## InGa6P7 in R3m, biaxially strained by -2% in the (0001) plane
DFT (PBEsol) results
calculated minimum direct band gap: 1.203 eV

## SiO2 in Ama2
r2SCAN meta-GGA results
calculated minimum direct band gap: 6.406 eV
experimental value: SiO2 (P42/mnm): optical gap = 8.75 eV (single crystal, 290 K, optical absorption threshold)

## NiSiS3 in C2/m
DFT-LDA results
calculated minimum direct band gap: 0.652 eV

## CuAlS2 in P6_3/mmc
DSH results
calculated minimum direct band gap: 3.339 eV
experimental value: CuAlS2 (chalcopyrite, I-42d): band gap = 3.49 eV

## Ba3Lu4O9 in R32, biaxially strained by +1% in the (0001) plane
vdW-DF-cx results
calculated minimum direct band gap: 3.143 eV
experimental value: unstrained Ba3Lu4O9 (R3): band gap = 5.64 eV (powder, diffuse reflectance)

## fluorite-type MgF2 in Fm-3m
HSE06 hybrid DFT results
calculated minimum direct band gap: 9.410 eV
experimental value: MgF2 (P42/mnm): band gap = 12.0 eV

## Ca6SnO8 in Fm-3m
mTASK results
calculated minimum direct band gap: 5.693 eV

## ZnTe in P3m1
r2SCAN meta-GGA results
calculated minimum direct band gap: 1.794 eV
experimental value: ZnTe (F-43m): band gap = 2.39 eV (2 K)